DFT results

Task: estimate the r2SCAN result for B2 ZnSc (Pm-3m, cubic).
Answer: computed band gap 0.00 eV

Q: What does mBJ give for Cd2PI (R3m) (+1.5% biaxial strain in the (0001) plane, other dimensions held)?
A: The computed band gap is 0.97 eV.

Q: What does HSE06 give for K2OsF5Br (I4mm)?
A: The computed band gap is 0.00 eV.

Q: What does GLLB-SC give for AlAs?
A: The computed band gap is 2.52 eV.
Experimentally, AlAs (F-43m) has a band gap of 2.17 eV (298 K).

Q: What does LDA give for monoclinic Sn3GeSi2N8 (Pm, monoclinic) (at 2 GPa)?
A: The computed band gap is 1.29 eV.

Task: estimate the PW91 result for cubic CsRbPbCl6 (F-43m, cubic).
Answer: computed band gap 1.32 eV

Task: estimate the HSE06@PBE result for a 2D sheet of ordered Mo0.75W0.25S2 (+3.2% biaxial strain in its plane).
Answer: computed band gap 1.50 eV

Q: What does r²SCAN+rVV10 give for trigonal Ga4N3Sb (P3m1, trigonal)?
A: The computed band gap is 0.00 eV.

Task: estimate the HSE06@PBE result for tetragonal Pb2HfZrO6 (P4/mmm, tetragonal) (at 3 GPa).
Answer: computed band gap 3.51 eV

Task: estimate the HSE06@PBE result for tetragonal HfZrGe2O8 (P422, tetragonal) (+2.4% biaxial strain in the (001) plane).
Answer: computed band gap 5.43 eV

Q: What does RPBE give for a sheet of PtSSe?
A: The computed band gap is 1.44 eV.

Task: estimate the HSE03 result for tetragonal Sr2InNbO6 (P4/mmm, tetragonal).
Answer: computed band gap 1.14 eV

Task: estimate the PBE0@PBE result for a sheet of SnGeHf2O6 (+1.5% biaxial strain in its plane).
Answer: computed band gap 5.06 eV

Task: estimate the HSE03 result for hexagonal GeSe (P63mc, hexagonal).
Answer: computed band gap 1.15 eV
As measured, GeSe (Pnma) has a band gap of 1.13 eV (single crystal, room-temperature absorption).

Q: What does PBE give for orthorhombic ZnCuSi2 (Pmn21, orthorhombic) (on the lattice of CoCuSi2)?
A: The computed band gap is 0.00 eV.

Task: estimate the PBE0@PBE result for Mg2Cd4SeTe5 (Pmm2).
Answer: computed band gap 2.59 eV

Task: estimate the AM05 result for face-centered cubic Mg.
Answer: computed band gap 0.00 eV
When Mg (phase not stated) is measured, the band gap is 0 eV (a metal, no gap).

Task: estimate the PBEsol result for NiAs-type MoN (+2.25% biaxial strain in the (0001) plane, other dimensions held).
Answer: computed band gap 0.00 eV
When unstrained MoN (hexagonal, ordered, P63mc) is measured, the band gap is 0 eV (a metal, no gap).

Task: estimate the PBEsol result for β-brass (ZnCu).
Answer: computed band gap 0.00 eV
In the lab, it shows a band gap of 0 eV (metallic, no gap).

Q: What does LDA+U give for Eu3In2O5F2 (I4/mmm)?
A: The computed band gap is 0.00 eV.

Q: What does r2SCAN give for monoclinic ordered W0.5Mo0.5O3 (P21, monoclinic)?
A: The computed band gap is 1.65 eV.

Q: What does r²SCANh give for SnO2 (I-42d)?
A: The computed band gap is 3.67 eV.
When SnO2 (rutile, P42/mnm) is measured, the band gap is 3.7 eV.

Q: What does GW (G0W0 from PBE) give for orthorhombic BeZnSeTe (Pmm2, orthorhombic) (+3.6% biaxial strain in the (100) plane)?
A: The computed band gap is 1.98 eV.

Q: What does PBE give for cubic Cd3In (Pm-3m, cubic)?
A: The computed band gap is 0.00 eV.